{"compound": "IrLiNa₂Cl₆", "space_group": "R3, No. 146", "method": "hybrid DFT (HSE06)", "calculated min. direct gap [eV]": 3.87, "bandgap calculated with spin–orbit coupling (SOC) [eV]": 3.69, "calculated direct band gap with SOC [eV]": 3.69}
{"compound": "Sr₂OClF", "space_group": "C2/m, No. 12", "method": "hybrid DFT (HSE06)", "calculated min. direct gap [eV]": 4.65, "bandgap calculated with spin–orbit coupling (SOC) [eV]": 4.53}
{"compound": "PdN₂F₃", "space_group": "C2/m, No. 12", "method": "hybrid DFT (HSE06)", "calculated min. direct gap [eV]": 2.65}
{"compound": "RbZnI3", "space_group": "Cmc21", "method": "hybrid DFT (HSE06)", "calculated min. direct gap [eV]": 4.06, "bandgap calculated with spin–orbit coupling (SOC) [eV]": 3.77, "calculated direct band gap with SOC [eV]": 3.77}
{"compound": "FeVLiSi", "space_group": "F-43m, No. 216", "method": "hybrid DFT (HSE06)", "calculated min. direct gap [eV]": 1.76, "bandgap calculated with spin–orbit coupling (SOC) [eV]": 1.17}
{"compound": "wakefieldite (yttrium orthovanadate)", "expt.": "optical gap 4.0 eV (approximate absorption edge), band gap 3.8 eV (zircon, single crystal, optical absorption and reflectance)", "method": "GW (G₀W₀@r2SCAN)", "calculated min. direct gap [eV]": 5.20, "quasiparticle weight at the valence band maximum": 0.75, "QP renormalization factor Z_CBM": 0.76, "bandgap calculated with spin–orbit coupling (SOC) [eV]": 5.20, "calculated direct band gap with SOC [eV]": 5.20}
{"compound": "ZrInLiBr₆", "space_group": "P-31c, No. 163", "method": "hybrid DFT (HSE06)", "calculated min. direct gap [eV]": 2.33, "bandgap calculated with spin–orbit coupling (SOC) [eV]": 2.10}
{"compound": "LiFe(SO4)2", "space_group": "P21", "method": "hybrid DFT (HSE06)", "calculated min. direct gap [eV]": 3.52}
{"compound": "CrZnAc₂O₆", "space_group": "P4/mmm, No. 123", "method": "hybrid DFT (HSE06)", "calculated min. direct gap [eV]": 1.95, "bandgap calculated with spin–orbit coupling (SOC) [eV]": 1.76}
{"compound": "Ra2SrOsO6", "space_group": "I4/m", "method": "hybrid DFT (HSE06)", "calculated min. direct gap [eV]": 1.11}
{"compound": "Ba2V3F12", "space_group": "P-1", "method": "r2SCAN+U", "calculated min. direct gap [eV]": 0.14}
{"compound": "CuLaSe₂", "space_group": "P2₁/c, No. 14", "method": "hybrid DFT (HSE06)", "calculated min. direct gap [eV]": 0.69, "bandgap calculated with spin–orbit coupling (SOC) [eV]": 0.65, "calculated direct band gap with SOC [eV]": 0.69}
{"compound": "Nd4N2S3", "space_group": "C2/m", "method": "hybrid DFT (HSE06)", "remark": "4f levels left out", "calculated min. direct gap [eV]": 2.10}
{"compound": "NdVO4", "space_group": "I41/amd", "expt.": "optical gap 3.72 eV (zircon, single crystal, 298 K, direct, from Urbach-edge fit, optical absorption)", "method": "hybrid DFT (HSE06)", "remark": "4f levels left out", "calculated min. direct gap [eV]": 4.52}
{"compound": "RbBa2PuO6", "space_group": "P21/c", "method": "r2SCAN+U", "calculated min. direct gap [eV]": 2.43, "bandgap calculated with spin–orbit coupling (SOC) [eV]": 1.78}
{"compound": "Fe₂ZnBa₂F₁₄", "space_group": "Pc, No. 7", "method": "hybrid DFT (HSE06)", "calculated min. direct gap [eV]": 1.85}
{"compound": "KLiZrCl6", "space_group": "P-31c", "method": "hybrid DFT (HSE06)", "calculated min. direct gap [eV]": 5.16, "bandgap calculated with spin–orbit coupling (SOC) [eV]": 5.12}
{"compound": "Sc₂Ba₂O₅", "space_group": "Ima2, No. 46", "method": "hybrid DFT (HSE06)", "calculated min. direct gap [eV]": 4.21, "bandgap calculated with spin–orbit coupling (SOC) [eV]": 4.21}
{"compound": "KGeClF2", "space_group": "P21/m", "method": "hybrid DFT (HSE06)", "calculated min. direct gap [eV]": 4.71, "bandgap calculated with spin–orbit coupling (SOC) [eV]": 4.66}
{"compound": "carbon", "space_group": "Fd-3m, No. 227", "expt.": "smallest direct gap 7.3 eV (ultraviolet reflectance with Kramers-Kronig analysis)", "method": "GW (G₀W₀@r2SCAN)", "calculated min. direct gap [eV]": 7.60, "quasiparticle weight at the valence band maximum": 0.84, "QP renormalization factor Z_CBM": 0.85}
{"compound": "potassium nickel phosphate", "space_group": "R-3, No. 148", "method": "hybrid DFT (HSE06)", "calculated min. direct gap [eV]": 5.58}
{"compound": "niobium dioxide", "space_group": "C2/m, No. 12", "expt.": "NbO2 (I41/a): band gap 0.88 eV", "method": "hybrid DFT (HSE06)", "calculated min. direct gap [eV]": 0.66, "bandgap calculated with spin–orbit coupling (SOC) [eV]": 0.34, "calculated direct band gap with SOC [eV]": 0.66}
{"compound": "Rb2ThSe3", "space_group": "C2/m", "method": "r2SCAN+rVV10", "calculated min. direct gap [eV]": 3.02, "bandgap calculated with spin–orbit coupling (SOC) [eV]": 2.91}
{"compound": "CuDy₃GeSe₇", "space_group": "P6₃, No. 173", "method": "hybrid DFT (HSE06)", "remark": "4f levels left out", "calculated min. direct gap [eV]": 2.04}
{"compound": "NdPS₄", "space_group": "I4₁/acd, No. 142", "method": "hybrid DFT (HSE06)", "remark": "4f levels left out", "calculated min. direct gap [eV]": 3.32}
{"compound": "Be₂BiRbCl₈", "space_group": "R-3, No. 148", "method": "hybrid DFT (HSE06)", "calculated min. direct gap [eV]": 4.59, "bandgap calculated with spin–orbit coupling (SOC) [eV]": 3.32, "calculated direct band gap with SOC [eV]": 3.41}
{"compound": "magnesium imide", "space_group": "P6/m, No. 175", "method": "hybrid DFT (HSE06)", "calculated min. direct gap [eV]": 3.54, "bandgap calculated with spin–orbit coupling (SOC) [eV]": 3.51}
{"compound": "RhCuS₂", "space_group": "R-3m, No. 166", "method": "hybrid DFT (HSE06)", "calculated min. direct gap [eV]": 2.23, "bandgap calculated with spin–orbit coupling (SOC) [eV]": 1.65}
{"compound": "TcSrCl₆", "space_group": "R-3, No. 148", "method": "hybrid DFT (HSE06)", "calculated min. direct gap [eV]": 3.13}
{"compound": "GaCo₂Ta₂Sb", "space_group": "I-42d, No. 122", "method": "hybrid DFT (HSE06)", "calculated min. direct gap [eV]": 1.43, "bandgap calculated with spin–orbit coupling (SOC) [eV]": 1.38, "calculated direct band gap with SOC [eV]": 1.38}
{"compound": "IrFe₂Ba₃O₉", "space_group": "P-3m1, No. 164", "method": "hybrid DFT (HSE06)", "calculated min. direct gap [eV]": 1.84}
{"compound": "Cd2Mn(PO4)2", "space_group": "P-1", "method": "hybrid DFT (HSE06)", "calculated min. direct gap [eV]": 3.44}